Simulation summary

Within HSE06, In3V2NiSe6 (space group P-62m) is found to have a calculated energy band gap of 0.00 eV. Within HSE06, Mg4 Pb1 Se3 Te2 (space group Cm) is found to have a conduction-band effective mass of 0.69 m_e. Within r2SCAN, Au1 O8 Rb1 Se2 (space group P-1) is found to have a static dielectric constant κ of 6.6. B4 C1 O4 (space group I-4) was studied in HSE06, where its E_f equals -1.79 eV/atom. Within PBEsol, B19′ NiTi (-2% [100] uniaxial strain) is found to have an atomic volume of 13.2 Å³ per atom. Experiment gives unstrained NiTi (P21/m) a volume of 13.69 Å³/atom (diffraction). Y3Pd2Zn (space group P4/mmm) was studied in r2SCAN, where its near-Fermi-level density of states (DOS, window half-width ≈ 0.2 eV) equals 0.608 states/eV per atom, its unscreened plasma energy averaged over polarisation directions equals 4.590 eV, its ω_p (basal plane) equals 5.131 eV, its ħω_p,c equals 3.250 eV, its bulk resistivity × MFP, directional mean equals 12.81 10⁻¹⁶ Ω m² and its ab-plane ρ × λ equals 10.46 10⁻¹⁶ Ω m². Within r2SCAN, Ag2 Lu2 O5 Se2 Sr3 (space group I4/mmm) (fixed Sr3Sc2Ag2O5Se2 cell) is found to have a calculated energy band gap of 1.75 eV. Cr1 Li3 Mo2 O6 (space group C2/m) was studied in optB86b-vdW (remark: not the ground state), where its magnetic moment equals 0.15 μB/atom.